Simulation summary

Pt3PdSi4 (space group Pm) by PET-OMat-S (machine-learned potential) -> volume 15.3 Å^3/atom
CsO (space group Immm) by DFT-PBE (remark: doubtful: it includes the strain energy of another functional's geometry) -> ΔEf -0.90 eV per atom [lab value: formation enthalpy -497.87 kJ/mol for Cs2O2, or -1.29 eV/atom (298.15 K)]
Fe₂Co₃Ni₃ (space group P4̄m2) by r2SCAN+rVV10 -> total magnetic moment per atom 1.63 μB per atom
In₃GaSe₂S₂ (space group P3m1) by SCAN -> calculated energy band gap 1.02 eV
Y₂Al₂SiGe (space group Amm2), 1/1 superlattice by PW91 -> density of states within about 0.4 eV of the Fermi energy 0.301 states/eV per atom
Cd₂Hg₂S₃Se (space group Amm2), 1/1 superlattice by DFT-r2SCAN -> harmonic mean of the directional hole effective masses 0.126 m₀
WMoS₄ (space group P6̄m2) by r2SCAN+rVV10 -> volume 18.1 Å^3/atom
Hf₂S₂SeTe (space group Cm) by r2SCAN+D3(BJ) -> volume 25.3 Å^3/atom
PbZrO₃ (space group P4mm) by DFT-r2SCAN (remark: doubtful: it includes the strain energy of another functional's geometry) -> ΔEf -2.78 eV per atom
MgZnSe2 (space group Pca21), 2 + 2 superlattice by DFT-PBEsol -> harmonic mean of the directional hole effective masses 0.386 m₀
In2S3, sheet, two layers, parallel, S over S by PBE+D3(BJ) -> IP 6.82 eV
hcp Hf (space group P6₃/mmc) by DFT-PBEsol -> volume 21.5 Å^3/atom [lab value: volume 22.38 Å³/atom (diffraction)]
In₂Al₂SbAsP₂ (space group Pmm2), 1/1 superlattice by DFT (LDA) -> volume 24.9 Å^3/atom
SnGeO₄ (space group P4̄2₁m), 2/2 superlattice by rigid-ion Morse (force field) -> volume 10.6 Å^3/atom
Ru₂NiPtGeSi₃ (space group Pm), 1/1 superlattice by DFT-PBE -> average distance between Pt and its 6 nearest neighbours 2.515 Å, average distance between Ni and its 6 nearest neighbours 2.459 Å
Al₂AsP (space group P4̄m2), 1/1 superlattice by DFT-PBE -> ρ 2.996 g/cm³, average distance from each atom to its closest neighbor 2.418 Å, lattice parameter a 3.972 Å, length of lattice vector c 5.616 Å, average distance between P and its 4 nearest neighbours 2.403 Å, average distance between As and its 4 nearest neighbours 2.462 Å
PbHgTe₂, 2D sheet, 180°-twisted bilayer, Te-on-Te stacking by r2SCAN+rVV10 (remark: doubtful) -> IP 5.34 eV
InGa₂AlAs₂P₂ (space group Pm), 3/3 superlattice by DFT-PBE -> effective mass of electrons 0.09 m₀
Ni₂SeTe (space group P6̄m2) by RPBE (remark: doubtful: it includes the strain energy of another functional's geometry) -> ΔEf -0.13 eV per atom
HfScN₂ (space group P4/nmm), 2/2 superlattice by DFT-PBE -> density of states within about 0.4 eV of the Fermi energy 0.226 states/eV per atom, Hill-averaged shear modulus GH 167.5 GPa, Young's modulus (Voigt–Reuss–Hill average) 404.6 GPa, polycrystalline Poisson's ratio ν (Hill average) 0.208, polycrystalline longitudinal sound velocity 7.102 km/s, polycrystalline shear wave velocity 4.313 km/s
TiCo2Al (space group P4/mmm) by EAM (force field) -> volume 13.9 Å^3/atom
Bi₂Se₃, 2D sheet by PBE+D3(BJ) -> IP 5.91 eV
HfScV₂Al₄Sb₄ (space group C222), 2/2 superlattice by DFT-PBE -> density of states within about 0.4 eV of the Fermi energy 0.536 states/eV per atom
NbCr₂RuN₂ (space group P4mm) by DFT-PBEsol -> density of states within about 0.4 eV of the Fermi energy 0.739 states/eV per atom, spin polarisation near the Fermi level -4.03 %, maximum local spin moment 0.438 μB
InGaPAs (space group Pmm2), 1/1 superlattice by PBEsol+D3(BJ) -> polycrystalline shear wave velocity 2.704 km/s, Debye temperature (elastic) 311.9 K
Cs₄PdPtC₄ (space group P3̄m1), 1/1 superlattice by DFT (LDA) (remark: doubtful) -> effective mass of electrons 0.42 m₀
MoSe₂, 2D sheet, 180°-twisted bilayer, Se-on-Se stacking by GLLB-SC -> calculated minimum vertical band gap 2.083 eV
Fe2CuNi (space group P4/mmm) by DFT-PBE -> density of states within about 0.4 eV of the Fermi energy 0.823 states/eV per atom, spin polarisation near the Fermi level -52.43 %, maximum local spin moment 2.645 μB
TaS2, sheet, two layers, turned 180°, S over S by rev-vdW-DF2 -> E_vac − EF 5.29 eV
NbSb₂ (space group C2/m) by r2SCAN+rVV10 -> density of states within about 0.4 eV of the Fermi energy 0.203 states/eV per atom
Ti₂PdPtGeSi (space group P4̄m2), 2/2 superlattice by WC -> harmonic mean of the directional hole effective masses 0.791 m₀
BiInSeTe2, sheet, two layers, turned 180°, Te over Se by PBEsol+D3 (remark: doubtful) -> IP 5.47 eV